Calculated properties

FrRb2TaTe4 in I-42m, I222 order
functional: HSE06
volume: 47.0 Å³/atom

monoclinic TiSi3O8 in P2/m, no. 10, (001)-plane biaxial strain: +1%
functional: PBEsol
volume: 8.6 Å³/atom

wurtzite-stannite copper cadmium germanium sulfide in Pmn21, no. 31, +1.6% strain applied along the [001] axis
functional: r2SCAN
volume: 19.9 Å³/atom
lab value: unstrained Cu2CdGeS4 (Pmn21): volume = 19.85 Å³/atom (diffraction)

orthorhombic In2Co2Ir2FeMn in I222, no. 23
functional: PBEsol
volume: 14.1 Å³/atom

RbCuMnTe2 in I-4m2
functional: PBEsol
volume: 27.6 Å³/atom

trigonal SnHf2SSe5 in P3m1, no. 156, (0001)-plane biaxial strain: +2%
functional: r2SCAN+D3(BJ)
volume: 25.8 Å³/atom

monoclinic NiPt2Fe3 in C2/m, no. 12, pressure: 6 GPa
functional: PBEsol
volume: 12.4 Å³/atom

rhombohedral TiSHCl in R3m, no. 160, (0001)-plane biaxial strain: -1.6%
functional: r2SCAN+D3(BJ)
volume: 14.2 Å³/atom